DFT-PBE predicts that a Pt2GeSi(100) slab [Pmn2_1, No. 31] (3.7 Å film) has a work function of 4.83 eV.
PBE+D3(BJ) predicts that the (101) surface of Na2Zn [I4/mcm] (9.0 Å film) has a work function of 2.83 eV.
rev-vdW-DF2 predicts that a sheet of NbWS2Te2 [Cm] (2 layers) (remark: doubtful) has a work function of 5.00 eV.
rev-vdW-DF2 predicts that a NiAs-type VP(10-10) slab [P6_3/mmc, No. 194] (13.4 Å film) has a work function of 5.03 eV.
DFT-PBEsol gives a TaVN2(11-20) slab [P-6m2, No. 187] (8.5 Å film) a work function of 4.18 eV.
PBE0 predicts that a nanosheet of Cu2WP2Cl2 [Fmm2, No. 42] (4 layers) (remark: doubtful: the step to a band edge, which was taken from another method's bands, may not hold here) has a work function of 3.40 eV.
DFT (LDA) predicts that a nanosheet of TaSe2 [P6_3/mmc, No. 194] (3 layers) has a work function of 5.68 eV. Experiment gives TaSe2 (P63/mmc) a work function of 5.5 eV (film, 4 layers, in-situ ultraviolet photoemission).
DFT-PBE predicts that a nanosheet of NbWSe4 [Cm, No. 8] (2 layers) has a work function of 5.42 eV.
DFT-PBEsol gives a GdS(110) slab [Fm-3m, No. 225] (7.8 Å film) (remark: not the ground state) a work function of 2.77 eV.
WC predicts that the (110) surface of TaVC2 [P4/mmm] (10.8 Å film) has a work function of 3.96 eV.
DFT-PBEsol gives a CeFeSi(100) slab [P4/nmm, No. 129] (8.0 Å film) a work function of 3.31 eV.
DFT-PBE predicts that a WRh3(0001) slab [P6_3/mmc, No. 194] (8.7 Å film) has a work function of 5.00 eV.
DFT (LDA) gives a FeSi-type AuBe(001) slab (4.7 Å film) a work function of 5.11 eV.
DFT-PBE gives an In2CO(11-20) slab [P3m1, No. 156] (5.6 Å film) (remark: doubtful) a work function of 4.71 eV.
DFT (LDA) predicts that a NiZnGaBi(11-20) slab [P3m1, No. 156] (4.1 Å film) has a work function of 4.51 eV.
DFT (LDA) predicts that a nanosheet of TiSSe has a work function of 5.68 eV.
MS2 gives the (10-11) surface of Ba2P [R-3m] (11.7 Å film) a work function of 1.93 eV.
DFT-PBEsol predicts that a PtBi2(100) slab [I4/mmm, No. 139] (5.1 Å film) has a work function of 4.08 eV.
DFT-PBEsol gives the (001) surface of CoTa2O6 [P42/mnm] (18.0 Å film) a work function of 5.36 eV.
DFT (LDA) predicts that a neutral selenium-on-antimony antisite in a sheet of InSbSe3 (20-atom cell) has a work function of 5.03 eV.
DFT-PBEsol gives the (111) surface of Pt [Fm-3m] (11.4 Å film) a work function of 5.81 eV. Measurements on the (111) surface of Pt (Fm-3m) find a work function of 5.7 eV (single crystal, (111) face, photoemission).
RPBE gives a B1 HfC(001) slab (14.0 Å film) a work function of 3.96 eV. Experiment gives HfC (Fm-3m) a work function of 3.4 eV.
DFT-PBEsol gives a Nb2As3P(010) slab [Cm, No. 8] (6.7 Å film) a work function of 4.58 eV.
DFT (LDA) gives a C49 HfGe2(001) slab (5.6 Å film) a work function of 4.51 eV.
DFT-PBEsol predicts that the (11-20) surface of MnCoNi [P3m1] (3.6 Å film) has a work function of 4.25 eV.
DFT-PBEsol gives a thin film exposing the (0001) face of NbSi2 (about 9 Å thick, with Cr for the outermost Nb) a work function of 4.57 eV.
DFT-PBE gives a (100) film of TaTiSi2 (about 10 Å thick (on the ordered crystal's own axes), with W for the outermost Ti) a work function of 4.33 eV.
DFT-PBE predicts that a Mo2CoNi(110) slab [Pmmm, No. 47] (4.3 Å film) has a work function of 4.81 eV.
DFT-PBEsol predicts that a FeSi-type CrSi(001) slab (11.4 Å film) (remark: doubtful) has a work function of 4.45 eV. Experiment gives CrSi (P213) a work function of 3.47 eV (298 K).
DFT-r2SCAN gives Al substituting for Ge (site 3 of 3) in a sheet of GeAs (16.7% Al) a work function of 5.63 eV.
DFT (LDA) predicts that a nanosheet of Ni2SbTe2 [P6_3/mmc, No. 194] (3 layers) has a work function of 4.93 eV.
DFT-PBEsol predicts that a NiAs-type CrSb(11-20) slab [P6_3/mmc, No. 194] (8.0 Å film) has a work function of 4.65 eV.